Calculated properties

With DFT-HSE06, we obtain for ZrRu3C in Pm-3m a theoretical energy band gap of 0.00 eV.
With HISS, we obtain for orthorhombic W3Ti3Si4 in Amm2, orthorhombic a theoretical energy band gap of 0.00 eV.
Calculations on tetragonal GaRhIrTi in I-4m2, tetragonal with DFT (LDA) yield a theoretical energy band gap of 0.00 eV.
Calculations on NiIr7 in Fm-3m with DFT-r2SCAN yield a theoretical energy band gap of 0.00 eV.
Calculations on monoclinic CuGe2As3 in Cc, monoclinic with HISS yield a theoretical energy band gap of 0.48 eV.
Calculations on monoclinic ordered In0.625Al0.375Sb in Cm, monoclinic with DFT-HSE06 yield a theoretical energy band gap of 0.94 eV.
With DFT-r2SCAN, we obtain for monoclinic ordered Ba1.5Sr0.5GeSe4 in Pm, monoclinic a theoretical energy band gap of 1.94 eV.
Calculations on orthorhombic Co6TiZr2Sc3 in Cmmm, orthorhombic with TM yield a theoretical energy band gap of 0.00 eV.
Calculations on orthorhombic NiV5 in Cmmm, orthorhombic with DFT-HSE06 yield a theoretical energy band gap of 0.00 eV.
Calculations on monoclinic ordered In0.8Ga0.2N in C2/m, monoclinic (at the lattice parameters of Sc4GaN5) with HISS yield a theoretical energy band gap of 2.86 eV. In experiments on In0.8Ga0.2N (alloy, P63mc), the band gap is 0.98 eV (film, 10 K, photoluminescence).
With Hartree-Fock, we obtain for RuIn3 in P42/mnm a theoretical energy band gap of 4.21 eV.
With DFT-HSE06, we obtain for AgNa2YCl6 in R3 (on the lattice of KNa2YCl6) a theoretical energy band gap of 5.26 eV.
With DFT (LDA), we obtain for BaSnF6 in R-3m a theoretical energy band gap of 5.21 eV.
With DFT-HSE06, we obtain for trigonal B3PAsSb in P3m1, trigonal ((0001) plane strained biaxially by -2.25%, remaining dimensions unchanged) a theoretical energy band gap of 0.85 eV.
With DFT-HSE06, we obtain for monoclinic Ir3TiSc2 in P2/m, monoclinic a theoretical energy band gap of 0.00 eV.
Calculations on orthorhombic MnO in Cmc21, orthorhombic (-1% biaxial strain parallel to (001)) with TASK yield a theoretical energy band gap of 1.72 eV. In the lab, unstrained MnO (Fm-3m) shows a band gap of 3.6 eV.
Calculations on IrSb3 in Im-3 with DFT-PBEsol yield a theoretical energy band gap of 0.17 eV.
Calculations on Heusler SnPd2Sc (uniaxial strain ∥ [001]: +1%) with SCAN+rVV10 yield a theoretical energy band gap of 0.00 eV. Experiment gives unstrained SnPd2Sc (Fm-3m) a band gap of 0 eV (a metal, no gap).
With DFT-HSE06, we obtain for triclinic In3AlN2PAs in P1, triclinic (uniaxial [001] strain of -3%, laterally clamped) a theoretical energy band gap of 1.07 eV.
With DFT (LDA), we obtain for monoclinic HgPbS2 in C2/m, monoclinic a theoretical energy band gap of 0.00 eV.
Calculations on ZrSn6 in Fm-3m (on the lattice of ZrIn6) with DFT-r2SCAN yield a theoretical energy band gap of 0.00 eV.
With DFT-PBEsol, we obtain for tetragonal ordered PbS0.5Se0.25Te0.25 in P4mm, tetragonal a theoretical energy band gap of 0.27 eV.
With DFT-HSE06, we obtain for BeZn4S5 in R3m a theoretical energy band gap of 3.74 eV.
With DFT (LDA), we obtain for orthorhombic ordered In0.25Ga0.25Al0.5N in Amm2, orthorhombic a theoretical energy band gap of 1.98 eV.
Calculations on tetragonal InPtRhHf in I-4m2, tetragonal with vdW-DF3-opt2 yield a theoretical energy band gap of 0.00 eV.
Calculations on trigonal Cu2GeS3 in P31m, trigonal with DFT-r2SCAN yield a theoretical energy band gap of 0.00 eV. In the lab, Cu2GeS3 (Cc) shows a band gap of 1.59 eV (exciton photoluminescence).
Calculations on rhombohedral SbRuO3 in R3c, rhombohedral (at the lattice parameters of SbCrO3) with DFT-r2SCAN yield a theoretical energy band gap of 0.00 eV.
Calculations on cubic CaMg3 in Fm-3m, cubic (at the lattice parameters of Mg3La) with r²SCAN-L yield a theoretical energy band gap of 0.00 eV.
Calculations on SnS2 in R-3m (-1.6% biaxial strain in the (0001) plane) with N12-SX yield a theoretical energy band gap of 2.32 eV. As measured, unstrained SnS2 (hexagonal, P-3m1) has a band gap of 2.22 eV (300 K).
Calculations on tetragonal InAgAuPt in P42/mmc, tetragonal with DFT-HSE06 yield a theoretical energy band gap of 0.00 eV.
Calculations on CdSiO3 in R-3 with PBE0 yield a theoretical energy band gap of 4.94 eV. Experimentally, CdSiO3 (P21/c) has a band gap of 5.1 eV (powder, 10 K, synchrotron UV-VUV luminescence excitation edge).
With DFT-PBEsol, we obtain for La3YBi4 in Cmmm (+4.5% shear strain between [100] and [001]) a theoretical energy band gap of 0.00 eV.